Computed values

| Compound | Symmetry | Case | Method | Remark | Result | measured |
|---|---|---|---|---|---|---|
| trigonal AlInPSb | P3m1 | in the GaAlPSb lattice | MACE-MPA-0 (machine-learned potential) | - | lowest optical phonon at the zone centre (negative if imaginary) 53.83 cm⁻¹ | - |
| TiTaSiGe | Pmmm | -4.5% biaxial strain in the (001) plane, other dimensions held | DFT (PBEsol) | - | mean distance to the nearest neighbour 2.520 Å; shortest distance from Si to its first shell of neighbours 2.503 Å; longest distance from Si to its first shell of neighbours 2.932 Å | - |
| wurtzite CdSe | P6₃mc | - | PBE+rVV10L | - | elastic constant C33 76.27 GPa; elastic constant C44 11.66 GPa; Poisson's ratio (Hill average) 0.371; longitudinal speed of sound in a polycrystal 3.489 km/s; transverse speed of sound in a polycrystal 1.581 km/s; elastic Debye temperature 172.2 K | C33 81.7 GPa (hexagonal, 298 K, ultrasound), C44 13.4 GPa (hexagonal, single crystal, 298 K), Poisson's ratio 0.37, longitudinal speed of sound 3.68 km/s (polycrystal, 295 K, ultrasonic pulse-echo), transverse speed of sound 1.54 km/s (300 K), Debye temperature 180 K |
| tetragonal Pb₃C₂Ge | I4̄m2 | - | DFT (PBE) | - | formation energy 1.1 eV per atom | - |
| InAs | - | [111] axis strained uniaxially by -1% | r2SCAN meta-GGA | - | lowest optical phonon at the zone centre (negative if imaginary) 211.0 cm⁻¹ | - |
| hexagonal Zn₄MnS₅ | P6₃mc | - | SevenNet-0 (machine-learned potential) | - | lowest optical phonon at the zone centre (negative if imaginary) 21.68 cm⁻¹ | - |
| hexagonal ReZrS₄ | P6̄m2 | biaxially strained by -0.5% in the (0001) plane | PBE+D3(BJ) | - | strain normal to the (0001) plane 0.090 % | - |
| trigonal Pb₃Ge₂Sn | P3m1 | - | PET-OMAD-S (machine-learned potential) | - | formation energy 0.2 eV per atom | - |
| trigonal Zn₂CdMg₃Se₆ | P3m1 | +2.25% [11̄00]/[0001] shear strain | DFT (PBE) | - | lowest optical phonon at the zone centre (negative if imaginary) 24.94 cm⁻¹ | - |
| WMoTe4 | - | sheet | rev-vdW-DF2 | without LO-TO splitting | highest zone-center phonon 278 cm⁻¹ | - |
| orthorhombic InSb | Immm | - | DFT-LDA | - | formation energy 0.0 eV per atom | InSb (cubic, F-43m): formation enthalpy -30.5 kJ/mol (298 K) |
| pyrargyrite Ag₃SbS₃ | - | - | DFT (PBEsol) | - | formation energy -0.1 eV per atom | formation enthalpy -141 kJ/mol (298 K, EMF) |
| monoclinic SnSi₂O₆ | C2 | [100] axis strained uniaxially by +2% | DFT-LDA | - | volume 14 Å³ per atom | - |
| orthorhombic Fe₃CrGe₈ | C222 | - | SevenNet-0 (machine-learned potential) | doubtful: it relaxed to a cell whose proportions differ from the given one's by over 8% | lowest optical phonon at the zone centre (negative if imaginary) -34.06 cm⁻¹ | - |
| hexagonal Co₂NiSiGe | P6̄m2 | biaxially strained by -1.5% in the (0001) plane | DFT (PBE) | - | strain normal to the (0001) plane 1.002 % | - |
| spinel Co₂FeS₄ | - | - | DFT (PBEsol) | - | density 5.247 g/cm³; mean distance to the nearest neighbour 2.121 Å; lattice constant a 9.144 Å; mean distance from the Fe site to its 4 nearest neighbours 2.077 Å | - |
| monoclinic Al₃GaZn₂O₈ | Cm | [001] axis strained uniaxially by -3% | DFT (PBE) | doubtful | hole mass (harmonic mean over directions) 1.507 m_e | - |
| ReWSe₄ | - | sheet, in the WReS₄ lattice | DFT (PBEsol) | - | work function 4.1 eV | - |
| cubic CoAgK₂F₆ | Fm3̄m | - | SevenNet-0 (machine-learned potential) | - | volume 15 Å³ per atom | - |
| monoclinic Na₅Cl₃I₂ | C2/m | biaxially strained by +1% in the (001) plane | DFT (PBE) | - | energy relative to the unstrained cell 0.363 meV/atom; mean in-plane stress, positive in tension 0.344 GPa | - |
| monoclinic HfI₄ | P2/c | - | PBE+D3(BJ) | - | density 5.723 g/cm³; mean distance to the nearest neighbour 2.768 Å; lattice constant a 7.166 Å; lattice constant b 8.356 Å; lattice constant c 7.006 Å; β of the conventional cell 108.3 ° | HfI4 (C2/c): density 5.6 g/cm³ |
| cubic Ru₄LaCe | F4̄3m | - | DFT (PBE) | doubtful | density of states within about 0.2 eV of the Fermi level 0.998 states/eV per atom | - |
| TaNb2CN2 | P3m1 | +1.5% biaxial strain in the (0001) plane | MACE-MPA-0 (machine-learned potential) | - | energy relative to the unstrained cell 10.22 meV/atom; mean in-plane stress, positive in tension 9.482 GPa | - |
| orthorhombic VNCl | Cmmm | under an applied pressure of 2 GPa | DFT (PBE) | - | lattice constant a 6.312 Å; lattice constant b 8.688 Å; lattice constant c 2.979 Å; density 4.082 g/cm³; mean distance to the nearest neighbour 2.057 Å; shortest distance from N to its first shell of neighbours 1.875 Å | - |